monoclinic Zn₄SbB₃O₁₀ (space group Cm) (on the lattice of Cd4SbB3O10) was studied in PBE+D4, where its computed smallest direct gap equals 2.624 eV.
Within PBE, Mg3ZnO4 (space group P3m1) is found to have an electron effective mass of 0.30 electron masses.
Experiment gives MgSe (zinc blende, F-43m) a band gap of 4.05 eV (300 K). rock-salt magnesium selenide was studied in GW (G0W0 from PBE), where its computed band gap equals 2.9 eV.
monoclinic Tl₃Ga₃Se₅Te (space group Cm) was studied in PET-OMAD-S+D3(BJ) (machine-learned potential), where its shear modulus (Hill average) equals 17.99 GPa, its Young's modulus (Hill average) equals 45.87 GPa and its Poisson's ratio (Hill average) equals 0.275.
Within LAK, rhombohedral Ga₄AlP₅ (space group R3m) (+6.75% shear strain between [11-20] and [1-100]) is found to have an electron effective mass of 0.39 electron masses.
Cd2SSe (space group P3m1) was studied in HSE06@PBE, where its computed smallest direct gap equals 1.388 eV.
Experiment gives MgZn2O3 (alloy, P63mc) a band gap of 3.99 eV (film, optical transmission). Within HSE06@PBE, orthorhombic MgZn₂O₃ (space group Imm2) (+5.4% shear strain between [001] and [100]) is found to have a computed smallest direct gap of 3.061 eV.
Within PBE, trigonal TaWSi₂C₄ (space group P3m1) (-2.4% biaxial strain in the (0001) plane, other dimensions held) is found to have a computed band gap of 0.0 eV.
Within PBE, tetragonal Ga₂AlP₃ (space group I4̄m2) (-2.4% biaxial strain in the (001) plane, other dimensions held) is found to have an energy relative to the unstrained cell of 14.81 meV/atom and a mean in-plane stress, positive in tension of -4.835 GPa.
Within PBE, tetragonal Sr₂HfSnO₆ (space group P4/m) (-0.8% uniaxial strain along [100]) (remark: doubtful) is found to have an electron effective mass of 0.47 electron masses.
tetragonal Cr₂Tl (space group I4/mmm) (+1% uniaxial strain along [001]) was studied in SevenNet-0 (machine-learned potential), where its volume equals 16 Å³ per atom.
Within PBEsol, tetragonal ZrSn₂GeO₈ (space group I4̄) is found to have a computed band gap of 1.8 eV.
orthorhombic Hf₃MoN₂ (space group Amm2) (+2.4% uniaxial strain along [001]) was studied in PET-OMat-S (machine-learned potential), where its energy relative to the unstrained cell equals 7.441 meV/atom and its uniaxial stress, positive in tension equals 5.871 GPa.
Within PBE, orthorhombic La₂YAl₃O₉ (space group Cmmm) is found to have a volume of 11 Å³ per atom.
Within PBEsol, rhombohedral Nd₂Li₃Ag (space group R3̄m) (+3% uniaxial strain along [0001]) is found to have a volume of 22 Å³ per atom.
orthorhombic ZrTi₂N₃ (space group Immm) (-1% uniaxial strain along [010]) was studied in PET-MAD-S 1.6 (machine-learned potential), where its volume equals 10 Å³ per atom.
Experimentally, unstrained C (Fd-3m) has a volume of 5.67 Å³/atom (diffraction). Within r²SCAN, diamond (carbon) (+1.5% uniaxial strain along [001]) is found to have a volume of 6 Å³ per atom.
An ultrathin sheet of SnSe₂ (tin(IV) selenide) (on the lattice of SnS2) was studied in PBE0@PBE, where its computed smallest direct gap equals 2.457 eV.
In experiments on PbFCl (P4/nmm) at ambient pressure, the band gap is 5.2 eV (single crystal, reflection spectroscopy). Within HSE06@PBE, matlockite (PbFCl) (space group P4/nmm) (at 4 GPa) is found to have a computed band gap of 4.4 eV.
Within PBE, cubic Li₂O (lithia) (space group Pn3̄m) is found to have a computed smallest direct gap of 3.420 eV.
CSi3 (space group P3m1) (+5.4% shear strain between [0001] and [1-100]) was studied in PET-OMAD-S (machine-learned potential), where its energy relative to the unstrained cell equals 9.074 meV/atom and its shear stress equals 3.552 GPa.
An ultrathin sheet of MoReS₂Te₂ was studied in PBEsol, where its computed band gap equals 0.0 eV.
Within PBEsol, tetragonal NaLaHf₂O₆ (space group I4̄2m) (-1% uniaxial strain along [001]) (remark: doubtful) is found to have an electron effective mass of 1.12 electron masses.
Ba3ZrSn2O9 (space group Cmmm) was studied in SevenNet-0 (machine-learned potential), where its bulk modulus equals 143 GPa.
Within PBE, Zr3NbC4 (space group R-3m) (-1.2% uniaxial strain along [1-100]) is found to have a volume of 12 Å³ per atom.
Within revPBE, rhombohedral Al₂NP (space group R3m) (-1.5% biaxial strain in the (0001) plane) is found to have a lowest optical phonon at the zone centre (negative if imaginary) of 150.5 cm⁻¹.
Within PBEsol, monoclinic Ti₃TaNb₂C₆ (space group P2/m) (+1.5% shear strain between [100] and [001]) is found to have a density of states within about 0.4 eV of the Fermi level of 0.297 states/eV per atom, an energy relative to the unstrained cell of 1.670 meV/atom and a shear stress of 3.425 GPa.
When HfO2 (phase not stated) is measured, the smallest direct gap is 5.9 eV. rutile hafnia was studied in PBEsol, where its computed smallest direct gap equals 3.910 eV.
In the lab, CrSb2 (Pnnm) shows a volume of 22.59 Å³/atom (diffraction). orthorhombic CrSb₂ (chromium diantimonide) (space group Fdd2) was studied in MACE-MPA-0 (machine-learned potential), where its volume equals 23 Å³ per atom.
trigonal TiSiC₂ (space group P3m1) (+2.4% biaxial strain in the (0001) plane) was studied in PBE, where its strain normal to the (0001) plane equals -2.925 %.
tetragonal MnCoPt₃Ni₃ (space group P4̄m2) was studied in SevenNet-l3i5 (machine-learned potential), where its shear modulus (Hill average) equals 84.84 GPa, its Young's modulus (Hill average) equals 224.6 GPa, its elastic constant C11 equals 290.9 GPa, its elastic constant C12 equals 174.1 GPa, its elastic constant C13 equals 179.8 GPa and its elastic constant C33 equals 259.9 GPa.
SrMg2CO (space group P3m1) was studied in PBEsol, where its lowest optical phonon at the zone centre (negative if imaginary) equals 128.0 cm⁻¹.